Calculations on CaZnSn in P63mc with hybrid DFT (HSE06) yield a computed band gap of 0.00 eV. Calculations on Be4Se3O in P-43m (+1% uniaxial strain parallel to [110]) with hybrid DFT (HSE06) yield a computed band gap of 2.47 eV. With DFT (PBEsol), we obtain for KSiH3 (potassium silyl) in P21/m a computed band gap of 1.91 eV. Calculations on AgAl5 in P1 with AM05 yield a computed band gap of 0.00 eV. Calculations on Mg3CdSe4 in P-43m with DD-r²SCANH yield a computed band gap of 3.65 eV. Calculations on Nb2O5 (diniobium pentoxide) in Pmmn with r²SCAN+rVV10 yield a computed band gap of 2.70 eV. When Nb2O5 (phase not stated) is measured, the band gap is 3.4 eV (n-type). Calculations on NaLi3O2 in Pn-3m with HSE06@PBE yield a computed band gap of 5.48 eV. Calculations on RuB2 (ruthenium diboride) in Pmmn (+1% (100) biaxial strain) with r²SCAN+SOC yield a computed band gap of 0.00 eV. As measured, unstrained RuB2 (Pmmn) has a band gap of 0 eV (a metal, no gap). With hybrid DFT (HSE06), we obtain for Hf4CuZnN2 in P-6m2 (with the lattice vectors of Hf4AuZnN2) a computed band gap of 0.00 eV. With GW (G0W0 from HSE06), we obtain for Al3GaS4Te2 in Cm a computed band gap of 3.75 eV. Calculations on CdZn3Te4 in P-4m2 with N12-SX yield a computed band gap of 1.99 eV. With DD-RSH-CAM, we obtain for Zn2SSe in I-42d a computed band gap of 3.33 eV. With hybrid DFT (HSE06), we obtain for Ga3BAs2Sb2 in Pmm2 a computed band gap of 0.29 eV. Calculations on Ti2CuSn in P4/mmm with PBEsol+DMFT yield a computed band gap of 0.00 eV. Calculations on InAl2PAs2 in Immm with hybrid DFT (HSE06) yield a computed band gap of 0.00 eV. Calculations on Mg7S2Se3Te2 in R3m with AM05 yield a computed band gap of 1.50 eV. Calculations on Ga2Al3As3Sb2 in Imm2 (+1.5% biaxial strain in the (001) plane) with hybrid DFT (HSE06) yield a computed band gap of 1.38 eV. Calculations on Pd2AuAgSn in P3m1 with SCAN yield a computed band gap of 0.00 eV. With MN15, we obtain for AlBN2 in Cm (+1% (100) biaxial strain) a computed band gap of 5.65 eV. Calculations on Cu2CdHfSe2Te2 in Fmm2 with DD-PBE0 yield a computed band gap of 1.38 eV. With r²SCAN+SOC, we obtain for LaRu2Si2N in I4/mmm (-1.5% uniaxial strain parallel to [110]) a computed band gap of 0.00 eV. With hybrid DFT (HSE06), we obtain for Co2NiGa3 in P4/mmm a computed band gap of 0.00 eV. Calculations on MgSeO4 (magnesium selenate) in I-4 with hybrid DFT (HSE06) yield a computed band gap of 6.33 eV. With HSEsol, we obtain for Ti3NbPd2 in P4/mmm a computed band gap of 0.00 eV.